rhombohedral CdTe (R3m) | r2SCAN | volumetric mass density: 5.650 g/cm³ | mean nearest-neighbor separation: 2.840 Å | unit-cell edge length a: 4.635 Å | c-axis length: 45.49 Å | ⟨d_NN⟩ (Te site, 4-fold coordination): 2.840 Å; vs lab value: CdTe (F-43m): density = 5.849 g/cm³
SnB (R3m) | HISS | electronic DOS in a window of about ±0.2 eV centered on the Fermi energy: 0.213 states/eV per atom | ⟨v_F⟩: 12.49 10⁵ m/s
Nb5Fe (P4/mmm), +1.6% biaxial strain in the (001) plane, other dimensions held | PBEsol+SOC | magnetization M: 0.10 μ_B/atom
trigonal Pd2Pt (P-3m1), ε_biax = +1% in the (0001) plane | r2SCAN | unit-cell edge length a: 2.789 Å | c-axis length: 6.745 Å | volumetric mass density: 14.91 g/cm³ | mean nearest-neighbor separation: 2.756 Å | minimum first-shell coordination distance d_min of Pd: 2.746 Å | d_max from Pd to its first coordination shell: 2.789 Å
tetragonal CdCuGe2P4 (I-4) | PET-OMat-S (machine-learned potential) | volume per atom: 21.0 Å3/atom
tetragonal Cu2FeSn4 (I4/mmm) | r2SCAN | volumetric mass density: 8.355 g/cm³ | mean nearest-neighbor separation: 2.747 Å | unit-cell edge length a: 4.597 Å | c-axis length: 12.37 Å | ⟨d_NN⟩ (Sn site, 11-fold coordination): 2.968 Å
CaCN2 (R-3m) | r2SCAN | volumetric mass density: 2.284 g/cm³ | mean nearest-neighbor separation: 1.539 Å | unit-cell edge length a: 3.689 Å | c-axis length: 14.83 Å | average distance from Ca to its 6 nearest neighbors: 2.465 Å; vs lab value: density = 2.29 g/cm³ (given as specific gravity), a = 3.701, c = 14.714 Å (diffraction)
Eu2NiPdZn2Al4 (Amm2) | SevenNet-l3i5 (machine-learned potential) | formation energy: -0.53 eV per atom
TaNb2AlB8 (P6/mmm) | r2SCAN | formation energy: -0.56 eV per atom
TlS3Cl (R3m) | r2SCAN | volume per atom: 30.1 Å3/atom
rhombohedral LaSSbSr (R3m) | SevenNet-0 (machine-learned potential) (remark: without LO-TO splitting) | maximum zone-center phonon frequency (no LO-TO splitting): 166 cm-1
tetragonal KRbTe (P4/nmm) | PBEsol (remark: without LO-TO splitting) | maximum zone-center phonon frequency (no LO-TO splitting): 140 cm-1
tetragonal As4GeMg2Si (I-4) | HSE06 | frequency of the highest optical mode at Γ in the computed cell: 392.9 cm-1 | excess enthalpy over a mechanical mixture of I-42d MgSiAs2 and I-42d MgGeAs2: -0.222 meV per atom
TeS2 (P-3m1), +3% biaxial strain in the (0001) plane | r2SCAN+D3(BJ) | volume per atom: 25.1 Å3/atom
tetragonal Pb4SSe2Te (P4mm) | PBEsol | formation energy: -0.47 eV per atom
hexagonal CZr (P6/mmm), fixed ZrO cell | r2SCAN | computed band-gap energy: 0.00 eV
trigonal Cu2P2Zr (P-3m1) | OFR2 | formation energy: -0.72 eV per atom
tetragonal AlGa3P4 (P-4m2), ε_biax = -1.5% in the (001) plane | r2SCAN | volume per atom: 20.0 Å3/atom
rhombohedral CdGa4Sb4Te (R3m) | r2SCAN | orientationally averaged effective hole mass (harmonic average): 0.057 m₀
tetragonal AgAl2Cu (I-4m2) | GAM | minimum optical phonon frequency ω_min at the Γ point (imaginary modes negative): 145.7 cm-1
ZrRuRh2B (P4/mmm) | revTPSS | volume per atom: 13.8 Å3/atom
monoclinic Pb6S2Se3Te (C2/m) | PBEsol | G_H: 29.42 GPa | aggregate Young's modulus Y (VRH): 74.45 GPa | Poisson's ratio (Voigt–Reuss–Hill average): 0.266 | isotropic aggregate V_P: 3.360 km s⁻¹ | polycrystalline transverse sound velocity: 1.898 km s⁻¹ | Debye characteristic temperature from elastic data: 206.2 K
hexagonal Ca3Zn (P-6m2) | MACE-MPA-0 (machine-learned potential) | G_H: 7.08 GPa | aggregate Young's modulus Y (VRH): 18.94 GPa | elastic stiffness coefficient c11: 26.70 GPa | elastic stiffness coefficient c12: 18.85 GPa | elastic stiffness coefficient c13: 11.84 GPa | elastic stiffness coefficient c33: 37.23 GPa
InSb, uniaxial [110] strain of +2.4% | PBEsol | strain energy: 2.911 meV per atom | applied uniaxial stress (σ > 0 for tension): 1.296 GPa